rhombohedral CuCo3 (R-3m, rhombohedral)
functional: PBEsol
DOS within ~0.2 eV of E_F: 0.989 states/eV per atom
average band velocity magnitude at E_F: 3.042 10⁵ m/s
spin polarization P close to the Fermi level: -66.45 %
arithmetic mean of the Voigt and Reuss shear moduli: 96.30 GPa
Hill-averaged Young's modulus: 251.8 GPa
elastic constant C11: 388.0 GPa

zinc blende manganese telluride
functional: HSE06
net spin moment: 2.50 μB/atom

AuBa2P, (110)-cut slab, about 8 Å thick (on the ordered crystal's own axes), with As for the outermost P
functional: HSE06
computed minimum direct energy gap: 0.681 eV

wolframite-type magnesium molybdate, Pd atom occupying a Mg lattice site, 1 in 4
functional: HSE06
computed widest DOS gap near the Fermi level E_F: 2.131 eV
computed energy gap between occupied and unoccupied states: 2.131 eV
total spin moment per cell: 2 μ_B
largest local spin magnetic moment μ_spin: 1.373 μ_B
experiment: undoped MgMoO4 (C2/m): band gap 4.97 eV (single crystal, optical absorption edge)

orthorhombic SnAu (001) (Pnma, orthorhombic), 8.3 Å film
functional: HSE06
work function Φ: 4.41 eV

cubic AlMo (110) (Fd-3m, cubic), 4.4 Å film
functional: r2SCAN+D3(BJ)-ATM
DOS within ~0.2 eV of E_F: 1.071 states/eV per atom

tetragonal Ga3CuAs2Se2 (P-4m2, tetragonal), Ge atom occupying an As lattice site, 1 in 8
functional: SCAN+rVV10
remark: doubtful: it includes the strain energy of another functional's geometry
substitutional energy: 0.90 eV

orthorhombic Y6AsPSb4 (Cmmm, orthorhombic)
functional: PBEsol
mean atomic volume: 26.7 Å3/atom